Calculated properties

DFT-HSE06 gives CsRbKCu3AsP (space group R3m, #160) ((1+1) SL) a volume of 28.2 A^3/atom. DFT-r2SCAN predicts that B2 MoW (space group Pm-3m) (1 + 1 superlattice) has an electronic density of states near the Fermi level (within about 0.4 eV) of 0.482 states/eV per atom, a G$_{VRH}$ of 145.4 GPa, a polycrystalline Young's modulus (Hill) of 375.1 GPa, a polycrystalline Poisson's ratio ν (Hill average) of 0.290, an aggregate compressional wave velocity V$_{P}$ of 5.773 km s⁻¹ and an aggregate shear-wave velocity V$_{S}$ of 3.141 km s⁻¹. HLE17 gives cubic CaGeO$_{3}$ perovskite (remark: doubtful) a harmonic mean of the directional hole effective masses of 1.094 mₑ. DFT-HSE06 gives YNi$_{2}$B$_{2}$C (space group No. 139) a volume of 10.6 A^3/atom. DFT-r2SCAN gives Li$_{2}$AgSb (space group No. 216) a volume of 18.0 A^3/atom. In the lab, Li2AgSb (F-43m) shows a volume of 17.83 Å³/atom (diffraction). DFT-HSE06 predicts that RbAgCdSe$_{2}$ (space group No. 119) has an enthalpy of formation of -0.79 eV per atom. WC predicts that MgSiN2 (space group Cm) (remark: doubtful: it includes the strain energy of another functional's geometry) has an enthalpy of formation of -1.28 eV per atom. DFT-PBEsol gives YLuBi$_{2}$O$_{8}$ (space group No. 2) (superlattice, 2/2 stacking) a bulk modulus B$_{0}$ of 140 GPa. r²SCAN+D3(BJ)+SOC predicts that merenskyite (PdTe$_{2}$) has a volume of 24.5 A^3/atom. As measured, it has a volume of 23.90 Å³/atom (113 K, diffraction). vdW-DF-cx gives V$_{2}$IrRh (space group No. 65) (superlattice, 1/1 stacking) an electronic density of states near the Fermi level (within about 0.4 eV) of 0.821 states/eV per atom. MVS gives MnCo$_{2}$Al$_{2}$Ga$_{2}$ (space group No. 99) (superlattice, 1/1 stacking) a computed bandgap of 0.00 eV. DFT-PBEsol gives PdPtTe$_{2}$ (space group No. 187) (superlattice, 2/2 stacking) an enthalpy of formation of -0.30 eV per atom. MACE-MPA-0 (machine-learned potential) predicts that TaMoC2 (space group P-6m2) (3 + 3 superlattice) has a volume of 10.9 A^3/atom. DFT-HSE06 gives ordered Si$_{0.5}$Ge$_{0.5}$O$_{2}$ (space group No. 4) (superlattice, 2/2 stacking) a volume of 15.4 A^3/atom. PET-OMat-S (machine-learned potential) gives V2Cr2GaSnC2 (space group P3m1) (1 + 1 superlattice) an enthalpy of formation of -0.25 eV per atom. DFT-r2SCAN predicts that Sr$_{2}$LiCuP$_{2}$ (space group No. 25) (superlattice, 2/2 stacking) has a volume of 21.6 A^3/atom. DFT-PBEsol gives UCo$_{4}$Sn (space group No. 216) an enthalpy of formation of -0.13 eV per atom. OFR2 gives Ti3Sb (space group Cmcm) (remark: doubtful: it includes the strain energy of another functional's geometry) an enthalpy of formation of -0.38 eV per atom. HSE03 predicts that TaTiSi (space group No. 127) (superlattice, 1/1 stacking) has a computed bandgap of 0.00 eV. MS2 predicts that CsCl-type PdCu has a volume of 13.0 A^3/atom. In experiments on it, the volume is 13.34 Å³/atom (diffraction). DFT-HSE06 predicts that SrS3 (space group Aea2) has an enthalpy of formation of -1.12 eV per atom. SevenNet-0 (machine-learned potential) predicts that Ti$_{2}$GaC MAX phase (space group No. 194) has an enthalpy of formation of -0.85 eV per atom. DFT-r2SCAN predicts that Ti2FeCoNi2GaAl (space group Pmm2) (1 + 1 superlattice) (remark: doubtful: it includes the strain energy of another functional's geometry) has an enthalpy of formation of -0.51 eV per atom. LAK predicts that Ni$_{3}$Sn (space group No. 194) (remark: doubtful: it includes the strain energy of another functional's geometry) has an enthalpy of formation of 0.01 eV per atom. Measurements on Ni3Sn (P63/mmc) find a formation enthalpy of -99.6 kJ/mol, or -0.258 eV/atom (LT, 298 K, nominal composition Ni0.74Sn0.26, tin solution calorimetry).